{"formula": "LuInN2", "sg": "I41/amd", "xc": "HSE06", "computed bandgap [eV]": 2.1}
{"formula": "orthorhombic Li2CdGeSe2Te2", "sg": "Fmm2", "xc": "M05", "computed bandgap [eV]": 2.5}
{"formula": "orthorhombic PtAl", "sg": "Pnma", "xc": "HSE06", "computed bandgap [eV]": 0.0, "lab value": "PtAl (cubic chiral B20 (FeSi type), P213): band gap = 0 eV (metallic, no gap)"}
{"formula": "cubic Zr4Rh4Bi3Sb", "sg": "P-43m", "xc": "HSE06", "computed bandgap [eV]": 1.4}
{"formula": "monoclinic Ge2TeSe4S2", "sg": "C2", "case": "uniaxial strain ε = -2% along [010]", "xc": "HSE06", "remark": "doubtful", "computed bandgap [eV]": 0.3}
{"formula": "tetragonal CoGa2", "sg": "P4/mmm", "xc": "WC", "computed bandgap [eV]": 0.0}
{"formula": "Rb2CsKAg4Te4", "sg": "C2/m", "xc": "HSE06", "computed bandgap [eV]": 1.3}
{"formula": "rhombohedral K2InBiCl6", "sg": "R3", "case": "+3.38% shear, axes [11-20] and [0001]", "xc": "BEEF-vdW", "computed bandgap [eV]": 2.9}